Simulation summary

[DFT-PBE] orthorhombic GeSiO4 in Cmmm, orthorhombic: hole mass (harmonic mean over directions) = 1.319 m_e
[MS2] orthorhombic Ti2ZrHfO8 in Cmm2, orthorhombic, -1% uniaxial strain along [100]: hole mass (harmonic mean over directions) = 2.151 m_e
[DFT-PBEsol] triclinic SnMg4GeSi2N8 in P1, triclinic, +2% uniaxial strain along [001]: hole mass (harmonic mean over directions) = 1.716 m_e, energy relative to the unstrained cell = 2.591 meV/atom, uniaxial stress, positive in tension = 3.508 GPa
[DFT (LDA)] orthorhombic antimony sulphoiodide (SbSI) in Pnma, orthorhombic, +2% biaxial strain in the (001) plane: hole mass (harmonic mean over directions) = 0.451 m_e
[DFT-PBE] monoclinic In2GeSiO7 in Cm, monoclinic (remark: doubtful): hole mass (harmonic mean over directions) = 1.728 m_e
[DFT-PBE] monoclinic WSnAl2O8 in Cm, monoclinic, +1.12% shear strain between [100] and [010] (remark: doubtful): hole mass (harmonic mean over directions) = 5.518 m_e
[DFT (LDA)] 2H-WSe2 in P63/mmc, -3% biaxial strain in the (0001) plane: hole mass (harmonic mean over directions) = 0.484 m_e [experiment: WSe2 (2H (Bernal-stacked) bilayer, P63/mmc): hole mass 0.38 m_e (few layers, 2 layers, scanning SET compressibility)]
[DFT-PBEsol] AlPb2TaO6 in Pmm2: hole mass (harmonic mean over directions) = 0.458 m_e
[rVV10] BiSbSeTe2, sheet, +2% biaxial strain in its plane: hole mass (harmonic mean over directions) = 0.655 m_e, energy relative to the unstrained cell = 5.868 meV/atom, mean in-plane stress, positive in tension = 1.417 N/m
[DFT (r2SCAN)] tetragonal hafnium(IV) silicate (HfSiO4) in P-421m, tetragonal, at 10 GPa: hole mass (harmonic mean over directions) = 2.075 m_e
[DFT-PBE] alpha-germanium(II) telluride, +1.6% biaxial strain in the (11-20) plane: hole mass (harmonic mean over directions) = 0.222 m_e, energy relative to the unstrained cell = 3.068 meV/atom, mean in-plane stress, positive in tension = 1.066 GPa [experiment: GeTe (R3m): hole mass 0.3 m_e (2e+20 carriers per cm³, density-of-states)]
[DFT (LDA)] In4Se3S in P3m1 (remark: doubtful: the gap is so narrow that the bands may be inverted): hole mass (harmonic mean over directions) = 0.080 m_e
[LAK] In5Al2PAs6 in Imm2: hole mass (harmonic mean over directions) = 0.199 m_e
[DFT-PBE] cubic SrTiO3 in Pm-3m, -4.5% biaxial strain in the (111) plane: hole mass (harmonic mean over directions) = 1.131 m_e, energy relative to the unstrained cell = 60.42 meV/atom, mean in-plane stress, positive in tension = -18.54 GPa
[GFN1-xTB (tight binding)] trigonal W2SSe3 in P-3m1, trigonal: hole mass (harmonic mean over directions) = 0.726 m_e
[rSCAN] glaserite NaK3S2O8, -1.2% biaxial strain in the (10-10) plane (remark: doubtful): hole mass (harmonic mean over directions) = 5.294 m_e
[PBEsol+D3] trigonal AlIn2N3 in P3m1, trigonal, +2% biaxial strain in the (0001) plane: hole mass (harmonic mean over directions) = 0.257 m_e, energy relative to the unstrained cell = 8.883 meV/atom, mean in-plane stress, positive in tension = 4.911 GPa
[DFT-PBE] orthorhombic Hf2BiKO6 in Amm2, orthorhombic, +1.6% biaxial strain in the (001) plane: hole mass (harmonic mean over directions) = 1.832 m_e, mean in-plane stress, positive in tension = 4.445 GPa
[DFT-PBE] tetragonal SnZrPb2O6 in P4/mmm, tetragonal (remark: doubtful): hole mass (harmonic mean over directions) = 1.655 m_e
[DFT (r2SCAN)] TiSi3O8 in P-4m2, +2% uniaxial strain along [001], other dimensions held (remark: doubtful): hole mass (harmonic mean over directions) = 1.577 m_e
[DFT-PBEsol] orthorhombic Sn2Cs2Cl3Br3 in Pmm2, orthorhombic, +1.2% biaxial strain in the (001) plane: hole mass (harmonic mean over directions) = 0.062 m_e, energy relative to the unstrained cell = 1.034 meV/atom, mean in-plane stress, positive in tension = 0.401 GPa
[AM05] trigonal GeTiO4 in P312, trigonal, +1% biaxial strain in the (0001) plane, other dimensions held (remark: doubtful): hole mass (harmonic mean over directions) = 2.386 m_e
[TPSS] tetragonal AlGa2PAs2 in I-4m2, tetragonal: hole mass (harmonic mean over directions) = 0.182 m_e
[GLLB-SC] hexagonal tungsten(IV) sulfide (WS2) in P63/mmc, hexagonal: hole mass (harmonic mean over directions) = 0.660 m_e [experiment: WS2 (single layer, P63/mmc): hole mass 0.4 m_e (monolayer, film, 110 K, ARPES)]
[DFT (r2SCAN)] trigonal ZnSnO2 in P3m1, trigonal (remark: doubtful): hole mass (harmonic mean over directions) = 0.968 m_e
[LAK] BaSr2Ti3O9 in P4/mmm, +1.5% uniaxial strain along [110]: hole mass (harmonic mean over directions) = 1.219 m_e
[DFT-PBE] cubic perovskite strontium zirconium trioxide, +3% biaxial strain in the (111) plane, other dimensions held: hole mass (harmonic mean over directions) = 1.377 m_e, energy relative to the unstrained cell = 26.54 meV/atom, mean in-plane stress, positive in tension = 9.419 GPa
[GFN1-xTB (tight binding)] monoclinic W4SeS7 in Cm, monoclinic: hole mass (harmonic mean over directions) = 0.675 m_e
[DFT-PBE] hexagonal TiSiC2 in P63mc, hexagonal, -1.6% biaxial strain in the (11-20) plane: hole mass (harmonic mean over directions) = 1.521 m_e, energy relative to the unstrained cell = 7.150 meV/atom, mean in-plane stress, positive in tension = -5.982 GPa
[DFT-PBE] hexagonal CsMgCl3 in P63/mmc, +0.5% biaxial strain in the (0001) plane: hole mass (harmonic mean over directions) = 2.394 m_e, energy relative to the unstrained cell = 0.017 meV/atom, mean in-plane stress, positive in tension = 0.146 GPa
[DFT-PBE] tetragonal GaRbF4 in I-4m2, tetragonal: hole mass (harmonic mean over directions) = 4.919 m_e, shear modulus (Hill average) = 6.27 GPa, Young's modulus (Hill average) = 16.52 GPa, elastic constant C11 = 29.29 GPa, elastic constant C12 = 14.23 GPa
[DFT-PBE] cubic Cd3ZnS4 in P-43m, cubic: hole mass (harmonic mean over directions) = 0.319 m_e